At the GW (G0W0 from HSE06) level, AsGaHRb [P3m1] shows a calculated direct gap E_g,dir of 2.246 eV.
At the DFT-PBEsol level, O4ScTa [I4_1md] (in the GaTaO4 lattice) shows a calculated direct gap E_g,dir of 3.607 eV.
At the DFT-PBEsol level, Al2As3B [P3m1] shows a calculated direct gap E_g,dir of 0.391 eV.
According to DFT (LDA), MgZnS2 [I-42d] (at 3 GPa) has a calculated direct gap E_g,dir of 2.708 eV.
According to RS-DDH, YVO4 [P4/nbm] has a calculated direct gap E_g,dir of 3.996 eV. When YVO4 (zircon, I41/amd) is measured, the band gap is 3.8 eV (single crystal, optical absorption and reflectance).
At the GW (G0W0 from HSE06) level, AlSiTe3 [C2/m] (+1.5% biaxial strain in (001), no Poisson relaxation) shows a calculated direct gap E_g,dir of 2.051 eV.
At the hybrid DFT (HSE06) level, NO2TiY [I2_12_12_1] shows a calculated direct gap E_g,dir of 2.797 eV.
According to DD-r2SCANH, AlHO3Sr2 [I4mm] has a calculated direct gap E_g,dir of 7.299 eV.
According to HISS, wurtzite BP (-2.4% [0001] uniaxial strain) has a calculated direct gap E_g,dir of 3.907 eV. When BP (F-43m) is measured, the smallest direct gap is 4.25 eV (film, photo- and electroreflectance).
At the vdW-DF3-opt2 level, AlPSeTe3 [P1] (remark: doubtful: the gap is so narrow that the bands may be crossed or inverted) shows a calculated direct gap E_g,dir of 0.607 eV.
At the hybrid DFT (HSE06) level, AgBSe2 [Cc] shows a calculated direct gap E_g,dir of 2.370 eV.
At the GW (G0W0 from HSE06) level, GeHfS6Zr [P3m1] (in the ZrTiGeS6 lattice) shows a calculated direct gap E_g,dir of 2.248 eV.